We ran r2SCAN+rVV10 on MoTaCsSe2S2 (Pmm2) and found that its atomic volume is 24.6 Å3/atom.
We ran r2SCAN on Na2NbF6 (P-31m) and found that its atomic volume is 13.4 Å3/atom. In the lab, Na2NbF6 (P42/mnm) shows a volume of 14.51 Å³/atom (diffraction).
We ran r2SCAN on K3Ba70B24O72P23 (P-3) and found that its atomic volume is 22.6 Å3/atom.
When BeGaPSe (R3m) is calculated with r2SCAN+rVV10, the atomic volume is 18.8 Å3/atom.
When Sn7TiPaCr8As7O48 (P1) is calculated with r2SCAN+U, the atomic volume is 10.5 Å3/atom.
We ran r2SCAN+rVV10 on ordered Mg0.2Cd0.8S (I-4) and found that its atomic volume is 24.4 Å3/atom.
When Co6O7 (C2/m) is calculated with r2SCAN+U+rVV10, the atomic volume is 10.2 Å3/atom.
We ran r2SCAN on SnPt2K (Pmmn) and found that its atomic volume is 24.5 Å3/atom.
We ran r2SCAN on Sc6Pa2C7 (C2/m) and found that its atomic volume is 15.2 Å3/atom.
We ran r2SCAN on Sc4HfSiO4(AsO4)4 (Imma) and found that its atomic volume is 11.4 Å3/atom.
When InLiO2 (Pmm2) is calculated with r2SCAN, the atomic volume is 10.9 Å3/atom.
When Hf6Sc5N12 (P-3m1) is calculated with r2SCAN, the atomic volume is 11.7 Å3/atom.
When LaHfTaO6 (P312) is calculated with r2SCAN, the atomic volume is 14.3 Å3/atom.
When Zn2GeSiAs4 (I-4) is calculated with r2SCAN, the atomic volume is 22.0 Å3/atom.
We ran r2SCAN+rVV10 on Zr5CsN6 (P6_3/mmc) and found that its atomic volume is 13.7 Å3/atom.
We ran HSE06 on Sc7Bi8AcSr16O48 (P-1) and found that its atomic volume is 14.0 Å3/atom.
We ran r2SCAN on half-Heusler NbIrGe (F-43m) and found that its atomic volume is 17.9 Å3/atom. Experiment gives NbIrGe (Pnma) a volume of 15.52 Å³/atom (diffraction).
We ran r2SCAN on PdLa2 (Fd-3m) and found that its atomic volume is 29.5 Å3/atom.
We ran r2SCAN on MoGdN3 (C2/c) and found that its atomic volume is 15.0 Å3/atom.
We ran r2SCAN on SnIr4Ta (I4/mmm) and found that its atomic volume is 17.6 Å3/atom.
We ran PBEsol on Pt2Ti4B9 (P3m1) and found that its atomic volume is 9.3 Å3/atom.
We ran r2SCAN+rVV10 on HgBe2Te3 (Imm2) and found that its atomic volume is 25.9 Å3/atom.
We ran r2SCAN on Nd2La4O9 (P-3m1) and found that its atomic volume is 16.1 Å3/atom.
We ran r2SCAN+rVV10 on InZnCd2MgLiS6 (P2/m) and found that its atomic volume is 22.9 Å3/atom.